Computed values

At the GGA-PBE level, RbC8 (space group P6/mmm) (+1% biaxial strain in the (0001) plane) shows an atomic volume of 14.0 A^3/atom.
According to r²SCAN, fluorite-type CoSi2 (space group Fm-3m) has an atomic volume of 12.5 A^3/atom. In experiments on it, the volume is 12.87 Å³/atom (diffraction).